First-principles data

Compound & Symmetry & Case & Functional & V/N [Å^3/atom] & experimental value \\
\hline
HfZrS4 & P-3m1 & +2.4% biaxial strain parallel to (0001) & PBE+D3(BJ) & 22.5 & - \\
geikielite (MgTiO3) & R-3 & -2% uniaxial strain along [11-20] & GGA-PBEsol & 10.1 & unstrained MgTiO3 (R-3): volume 10.26 Å³/atom (diffraction) \\
CaCdZnSb2 & P3m1 & -1% biaxial strain in the (0001) plane & GGA-PBEsol & 26.0 & - \\
ZrHf3Si8 & C222 & - & GGA-PBEsol & 15.9 & - \\
NiZrP2 & P4/nmm & - & GGA-PBE & 14.6 & - \\
TaAl & R-3m & - & LDA & 16.5 & - \\
Nb2CN & Pmmm & +0.75% uniaxial strain along [010] & GGA-PBE & 11.1 & - \\
FeNiO2 & P3m1 & - & GGA-PBE & 9.6 & - \\
cubic perovskite CaSnO3 & Pm-3m & - & GGA-PBE & 13.4 & volume 12.28 Å³/atom (diffraction) \\
ZrPtSi4 & Amm2 & at 6 GPa & GGA-PBEsol & 14.6 & - \\
ScGe2SbTe5 & P3m1 & +1.6% strain applied along the [1-100] axis & rev-vdW-DF2 & 29.4 & - \\
Zr2TiPtSi4 & Pm & -1% biaxial strain parallel to (001) & PET-MAD-S 1.6 (machine-learned potential) & 16.7 & - \\
InGaAlSb3 & P3m1 & - & PW91 & 32.6 & - \\
Li4AgInSn2 & R-3m & - & GGA-PBE & 18.6 & - \\
Sc3Al2N5 & C2/m & - & PET-OMAD-S (machine-learned potential) & 10.1 & - \\
omega-Ta & - & - & EAM (force field) & 17.4 & Ta (P-421m): volume 18.41 Å³/atom (diffraction) \\
Ge2SnN4 & P21/m & - & PET-MAD-S 1.6 (machine-learned potential) & 13.7 & - \\
α-Ga4GeO8 & C2/m & - & GGA-PBEsol & 10.9 & volume 10.84 Å³/atom (diffraction) \\
trigonal Li2ZrF6 & - & - & LDA & 10.4 & volume 11.09 Å³/atom (diffraction) \\
In2AsSb & P-4m2 & - & MACE-MPA-0 (machine-learned potential) & 32.9 & - \\
alpha-Si3N4 & P31c & -1.5% biaxial strain parallel to (10-10) & SevenNet-0 (machine-learned potential) & 10.5 & unstrained Si3N4 (P31c): volume 10.49 Å³/atom (diffraction) \\
B2 LuIr & Pm-3m & - & rVV10 & 19.4 & volume 18.50 Å³/atom (diffraction) \\
HfZrTi2N4 & Cmmm & - & GGA-PBE & 10.9 & - \\
Fe2CoMn & Imm2 & - & PET-OMat-S (machine-learned potential) & 10.3 & - \\